First-principles data

crystal & symmetry & system & method & atomic volume [Å³ per atom] & measured \\
\hline
hexagonal AlBaBO3F2 & P-62c, hexagonal & +0.75% uniaxial strain along [0001] & r²SCAN & 12.1 & unstrained AlBaBO3F2 (P63/m): volume = 12.12 Å³/atom (diffraction) \\